DFT results

We ran r2SCAN meta-GGA on monoclinic K₂HfTe₃ (space group C2/m) and found that its incompressibility is 26 GPa. We ran r2SCAN meta-GGA on monoclinic TiV₆Mo₃ (space group P2₁/m) and found that its incompressibility is 178 GPa. We ran r2SCAN+U on spinel cobalt chromite (space group Fd3̄m) and found that its incompressibility is 198 GPa. When it is measured, the bulk modulus is 209 GPa (powder, synchrotron XRD in diamond anvil cell). When Ti3MnCo4 (space group R-3m) is calculated with r2SCAN meta-GGA, the incompressibility is 164 GPa. We ran r2SCAN meta-GGA on monoclinic Ca₅ZnO₆ (space group C2/m) and found that its incompressibility is 124 GPa. We ran DFT (PBEsol) on B11 TiAu (space group P4/nmm) and found that its incompressibility is 163 GPa. We ran r2SCAN+rVV10 on clinopyroxene magnesium metagermanate and found that its incompressibility is 133 GPa. Measurements on it find a bulk modulus of 131 GPa (high-clinoenstatite, elastic wave velocity). We ran r2SCAN meta-GGA on tetragonal Ca₄ZnO₅ (space group I4/m) and found that its incompressibility is 125 GPa. When perovskite GdTiO₃ is calculated with r2SCAN meta-GGA, the incompressibility is 193 GPa. When orthorhombic Cu₂ZnGeTe₂S₂ (space group Fmm2) is calculated with r2SCAN+rVV10, the incompressibility is 68 GPa. We ran r2SCAN+rVV10 on tetragonal ordered Mg₀.₂₅Hg₀.₇₅Se (space group I4̄2m) and found that its incompressibility is 52 GPa. When cubic Lu₂Mn₂O₇ (space group Fd3̄m) is calculated with r2SCAN meta-GGA, the incompressibility is 221 GPa. We ran r2SCAN meta-GGA on orthorhombic Sc₄MgIn₃ (space group Pmma) and found that its incompressibility is 68 GPa. When tetragonal Zr₅Si₂Bi (space group I4/mcm) is calculated with r2SCAN meta-GGA, the incompressibility is 122 GPa. We ran r2SCAN meta-GGA on rhombohedral Na₂Pb(BO₃)₂ (space group R3̄) and found that its incompressibility is 83 GPa. When tetragonal HfPd₁₅Pb₄ (space group P4/mmm) is calculated with r2SCAN meta-GGA, the incompressibility is 152 GPa. When orthorhombic CdZn₄Se₄S (space group Imm2) is calculated with r2SCAN meta-GGA, the incompressibility is 64 GPa. We ran r2SCAN meta-GGA on cubic thorium monoxide (ThO) (space group Fm3̄m) and found that its incompressibility is 173 GPa. We ran r2SCAN+rVV10 on A15 Nb₃Bi and found that its incompressibility is 173 GPa. When Mn2GeO4 (space group Pnma) is calculated with r2SCAN+U, the incompressibility is 121 GPa. Experimentally, Mn2GeO4 (Pnma) has a bulk modulus of 123 GPa (olivine, powder, 300 K, high-pressure synchrotron x-ray diffraction). When rhombohedral Cr₃Se₈ (space group R3̄) is calculated with r2SCAN meta-GGA, the incompressibility is 64 GPa. We ran r2SCAN meta-GGA on tetragonal Mo₂Ga₅ (space group P4/mbm) and found that its incompressibility is 147 GPa. When monoclinic FeCr(PO₄)₂ (space group P2₁/m) is calculated with r2SCAN+U, the incompressibility is 76 GPa. When fcc lanthanum (space group Fm3̄m) is calculated with r2SCAN meta-GGA, the incompressibility is 23 GPa. Experiment gives it a bulk modulus of 24.8 GPa (fcc).